- rock-salt LaSe (No. 225): DFT-PBE lattice parameter a 6.106 angstrom [experimental value: a = 6.044 Å (diffraction)]
- beta-HgS (F-43m), (110) surface, 22.9 Å film: PBEsol+D3(BJ) (remark: doubtful: it includes the strain energy of another functional's geometry) γ_surf 0.47 J m-2
- MgZnO2 (Pmc21), neutral O vacancy (site 1 of 2), 32-atom cell, from the pure elements: DFT-PBE formation energy 4.69 eV
- K₄SeS₄ (No. 215): MACE-MPA-0 (machine-learned potential) ν (Hill average) 0.313, isotropic aggregate VP 3.556 km/s, polycrystalline transverse sound velocity 1.854 km/s, ΘD (elastic) 194.9 K
- CoAuSi₄ (11-20) (No. 166), d_slab = 3.9 Å: DFT-PBE workfunction 4.72 eV
- RhAl3 (Pm-3m), (111) surface, 11.1 Å film: DFT-PBE workfunction 4.38 eV
- pyrite-type PtSb2 (Pa-3), (001) surface, 13.1 Å film: DFT-PBE electron affinity (EA) 4.53 eV
- CdPb₃Se₄ (No. 221): DFT-PBE (remark: doubtful) average DOS within approximately ±0.4 eV of the Fermi level 0.117 states/eV per atom